With r2SCAN+rVV10, we obtain for C2H7N (P21/c) an electron mass (at 4° from [10−1]) of 1.3 m_e, an electron mass (along b) of 3.3 m_e and an electron mass (at 16° from [101]) of 5.1 m_e.
Calculations on C22H28N6O8Zn (P-1) with r2SCAN+rVV10 shifted to the HSE06 gap yield a refractive index at long wavelengths of 1.78, an electronic permittivity of 3.17, a refractive index at 589 nm of 1.84, a birefringence at long wavelengths of 0.418, a birefringence at 589 nm of 0.512 and a Abbe number of 16.
Calculations on C10H11NO2 (P21) with r2SCAN+rVV10 yield an elastic constant (C46) of -2.7 GPa.
With r2SCAN, we obtain for Nb2Zn3Ga3 (Pmmm) a field gradient Vzz (Nb) of -1.23 ×10²¹ V/m², a field gradient's asymmetry (Nb) of 0.69, a quadrupole coupling size (Nb) of 9.51 MHz and a highest NQR line (Nb) of 1.52 MHz.
Calculations on K2CaCl4 (Pbam) with r2SCAN+rVV10 yield a distance to the next valence band of 0.03 eV.
Calculations on FeRuRhGe (F-43m) with r2SCAN yield a reflectance (450 nm) of 59 %, a reflectance (550 nm) of 52 %, a reflectance (633 nm) of 55 % and a reflectance (650 nm) of 54 %.
Calculations on Sr2TaN3 (Cmcm) with r2SCAN+SOC yield a valence spin splitting of 0.00 meV, a valence spin splitting coefficient α of 0.00 eV Å, a conduction spin splitting of 0.00 meV and a conduction spin splitting coefficient α of 0.00 eV Å.
Experiment gives PbS (Fm-3m) a band gap of 0.41 eV (powder, diffuse reflectance). With r2SCAN+SOC, we obtain for galena (PbS) (Fm-3m) a r2SCAN gap with the coupling of 0.13 eV.